According to HSE06, Fr3LuF6 (space group I4/m) has a calculated widest gap near the Fermi level of 7.287 eV and a calculated gap between filled and empty levels of 7.287 eV.
According to HISS, Sn$_{\mathrm{Ge}}$ (next to 2 Ge and 2 Si) in tetragonal ordered Si$_{0.5}$Ge$_{0.5}$ (space group No. 115) (substituted fraction x = 1/32) has a calculated widest gap near the Fermi level of 1.157 eV and a calculated gap between filled and empty levels of 1.157 eV. Experimentally, Si0.5Ge0.5 (alloy, amorphous) has an optical gap of 1.45 eV (film, hydrogenated a-Si,Ge:H, about 50 at.% Ge, glow discharge, Tauc plot).
According to r2SCAN, neutral Va$_{\mathrm{Ba}}$ in rhombohedral BaCoS$_2$O$_8$ (space group No. 148) (simulation box of 48 atoms) has a calculated widest gap near the Fermi level of 1.047 eV and a calculated gap between filled and empty levels of 0.000 eV.
At the HSE06 level, monoclinic MgVO$_2$ (space group No. 12) shows a calculated widest gap near the Fermi level of 2.911 eV, a calculated gap between filled and empty levels of 2.911 eV and a largest spin moment on one atom of 2.562 μB.
According to HSE06, a neutral vanadium antisite on the lithium site in tetragonal LiVN$_2$ (space group No. 122) (simulation box of 40 atoms) (remark: doubtful: the moment doesn't fit the electron count, so bands are partly filled on this k-mesh) has a calculated widest gap near the Fermi level of 1.026 eV, a calculated gap between filled and empty levels of 0.000 eV, a net spin moment of the cell of 3.75 μB and a largest spin moment on one atom of 1.903 μB.
At the HSE06 level, a neutral Os self-interstitial in triclinic OsLa6I10 (space group P-1) (simulation box of 34 atoms) shows a calculated widest gap near the Fermi level of 0.423 eV, a calculated gap between filled and empty levels of 0.423 eV, a net spin moment of the cell of 2 μB and a largest spin moment on one atom of 0.153 μB.
At the PBEsol level, Zn$_{\mathrm{Ag}}$ in tetragonal Ag$_2$CdGeS$_4$ (space group No. 121) (substituted fraction x = 1/8) shows a calculated widest gap near the Fermi level of 0.300 eV and a calculated gap between filled and empty levels of 0.000 eV. In experiments on undoped Ag2CdGeS4 (Pna21), the band gap is 2.32 eV (UV/vis/NIR diffuse reflectance).
According to HSE06, Ta substituting for Sr in Sr2AlNbO6 (space group Fm-3m) (1 in 8) has a calculated widest gap near the Fermi level of 2.446 eV, a calculated gap between filled and empty levels of 1.760 eV and a net spin moment of the cell of 1 μB.
At the DD-RSH-CAM level, Au$_{\mathrm{Si}}$ (site 2 of 2) in orthorhombic SiO$_2$ (space group No. 19) (substituted fraction x = 1/16) (remark: doubtful) shows a calculated widest gap near the Fermi level of 4.408 eV. In experiments on undoped SiO2 (phase not stated), the band gap is 8.8 eV.
At the DD-RSH-CAM level, Ni$_{\mathrm{Al}}$ in tialite (Al$_2$TiO$_5$) (12.5% Ni substitution) (remark: doubtful: the result may owe much to the strain of another method's geometry) shows a calculated widest gap near the Fermi level of 3.443 eV, a calculated gap between filled and empty levels of 2.498 eV and a largest spin moment on one atom of 1.495 μB.
According to r2SCAN, orthorhombic Mg$_2$LaNbN$_4$ (space group No. 31) has a calculated widest gap near the Fermi level of 2.838 eV and a calculated gap between filled and empty levels of 2.838 eV.
According to HSE06, Ga$_{\mathrm{Zn}}$ in tetragonal ZnIn$_2$Se$_4$ (space group No. 141) (substituted fraction x = 1/4) has a calculated widest gap near the Fermi level of 0.537 eV and a calculated gap between filled and empty levels of 0.000 eV. As measured, undoped ZnIn2Se4 (I-4) has a band gap of 1.82 eV.